ordered Sn0.5Si0.5O2 (space group P2, No. 3), antimony at the tin position (Sb(Sn)) (site 2 of 2), 1 in every 6 substituted; DFT-PBE; ΔE_sub 1.28 eV
gallium aluminum oxide (GaAlO3) (space group R-3, No. 148), (0001) surface plane, 17.9 Å thick film; PBE0@PBE; calculated energy band gap 6.09 eV [expt.: GaAlO3 (alloy, R-3c): band gap = 6.45 eV (film, XPS energy-loss onset)]
GeS, sheet; MS2; electron affinity (EA) 3.36 eV
D019 Ti3Sn, (0001) surface plane, 7.0 Å thick film; DFT (LDA); N(E) within ~0.2 eV of EF 1.960 states/eV per atom